DFT (PBEsol) predicts that In2GaSb3 (Cmc21) has a formation energy from the elements of -0.07 eV per atom. SG4 gives the palladium lead fluoride PdPbF6 (R-3) an electron effective mass m* of 1.37 m₀. rVV10 predicts that ZnYAsS (R-3m) (remark: doubtful: the gap is so narrow that the bands may be crossed or inverted) has a calculated E_g^dir of 0.138 eV. HSE06 hybrid DFT gives intermetallic TaTiZn4 (Pmmm) a formation energy from the elements of -0.07 eV per atom. r²SCAN+D3(BJ) gives the zinc aluminum tin oxide ZnAl2SnO6 (P-3m1) (biaxial ε_∥ = +0.8%, (0001) plane) a strain energy of 1.553 meV/atom and a mean in-plane stress σ_∥ (positive = tensile) of 2.820 GPa. DFT (PBEsol) predicts that AcCsSeTe (R3m) has a G_VRH of 15.21 GPa, an E_Hill of 38.69 GPa, a c11 of 51.02 GPa, a c12 of 16.55 GPa and a c13 of 18.75 GPa. r²SCAN+SOC predicts that B2 NiMn (Pm-3m) (-1.6% uniaxial strain along [110]) has a calculated electronic band gap of 0.00 eV. As measured, unstrained NiMn (L1_0, P4/mmm) has a band gap of 0 eV (a metal, no gap). MACE-MPA-0+D3(BJ) (machine-learned potential) predicts that Ge2Bi2Te3Se3 (Cm) has a formation energy from the elements of -0.25 eV per atom. DFT (PBEsol) gives the lithium gold telluride LiAuTe (P63mc) a formation energy from the elements of -0.51 eV per atom. PET-OMAD-S (machine-learned potential) predicts that intermetallic Ag3Ga (P-6m2) has a G_VRH of 22.12 GPa, an E_Hill of 61.90 GPa, a c11 of 130.1 GPa, a c12 of 96.62 GPa, a c13 of 81.23 GPa and a c33 of 144.0 GPa. DFT (PBEsol) gives InB4PSbAs3 (P1) a formation energy from the elements of 0.13 eV per atom. Stillinger-Weber (force field) gives Zn3HgS3Te (Pmm2) (remark: without LO-TO splitting) a maximum zone-center phonon frequency (no LO-TO splitting) of 448 cm-1. PET-OMAD-S (machine-learned potential) predicts that GaAlB2N4 (Amm2) (+1.6% biaxial strain in the (001) plane) has a κ_l,avg (300 K) of 48.53 W/(m K) and an average lattice thermal conductivity of the isotopically pure crystal at 300 K of 50.58 W/(m K). PET-OMat-S (machine-learned potential) predicts that the calcium iron silicide CaFe2Si2 (I4/mmm) ([100] axis strained uniaxially by -2%) has a strain energy of 2.785 meV/atom and a stress along the uniaxial loading direction (positive for tension) of -2.691 GPa. r²SCAN+D3(BJ) predicts that the indium aluminum sulfide InAl2S3 (C2/m) has a volume of 23.6 A^3/atom. r2SCAN meta-GGA gives ScTiIr (P-62m) a formation energy from the elements of -0.82 eV per atom. rVV10 predicts that ZrSeTe (P-3m1) has a volume of 28.8 A^3/atom. DFT (PBEsol) gives AgBiF4 (P4/mmm) a static dielectric constant of 26.3. HSE06 hybrid DFT gives AuCuIn2Te4 (I-42m) a formation energy from the elements of -0.38 eV per atom. HSE06 hybrid DFT gives intermetallic CaTiPd2 (P4/mmm) (remark: doubtful: it includes the strain energy of another functional's geometry) a formation energy from the elements of -0.67 eV per atom. DFT (PBEsol) gives zinc-blende GaN (F-43m) a volume of 11.4 A^3/atom. When GaN (P63mc) is measured, the volume is 11.52 Å³/atom (diffraction). PET-OMAD-S (machine-learned potential) predicts that intermetallic AlZrTa (Cmme) has a formation energy from the elements of -0.06 eV per atom. DFT (PBEsol) gives MgY2Cu (Cmmm) a volume of 23.6 A^3/atom. DFT (PBEsol) predicts that ZnTi (P4/nmm) has a volume of 15.0 A^3/atom.